Calculated properties

We ran DFT-PBEsol on ReSb4 (P-1) and found that its mean atomic volume is 26.0 Å³/atom.
We ran DFT-PBE on Zn2CdSb2P4 (P-42m) and found that its mean atomic volume is 25.1 Å³/atom.
When KMg2AsS (I-4m2) is calculated with PET-MAD-S 1.6 (machine-learned potential), the mean atomic volume is 29.2 Å³/atom.
When tetragonal SrZrO3 is calculated with MACE-MPA-0 (machine-learned potential), the mean atomic volume is 14.4 Å³/atom. In experiments on SrZrO3 (Pnma), the volume is 13.79 Å³/atom (diffraction).
We ran rSCAN on beta-brass (CuZn) and found that its mean atomic volume is 12.5 Å³/atom. As measured, it has a volume of 12.77 Å³/atom (diffraction).
When SnSiS2Te2 (Pm) is calculated with PBE+D3(BJ), the mean atomic volume is 24.2 Å³/atom.
We ran DFT-PBEsol on HfZr (R-3m) and found that its mean atomic volume is 21.9 Å³/atom.
We ran MACE-MPA-0 (machine-learned potential) on MnNiP (Pnma) and found that its mean atomic volume is 11.4 Å³/atom.
We ran SevenNet-l3i5+D3(BJ) (machine-learned potential) on gray Se (remark: doubtful: it relaxed to a cell whose proportions differ from the given one's by over 8%) and found that its mean atomic volume is 25.3 Å³/atom. Measurements on it find a volume of 27.10 Å³/atom (diffraction).
When Ni3AgAl6 (P-3m1) is calculated with DFT-PBE, the mean atomic volume is 14.9 Å³/atom.
We ran MACE-MPA-0 (machine-learned potential) on NiCu (C2/m) and found that its mean atomic volume is 11.4 Å³/atom.
When RhCo (P-6m2) is calculated with DFT-PBE, the mean atomic volume is 12.9 Å³/atom.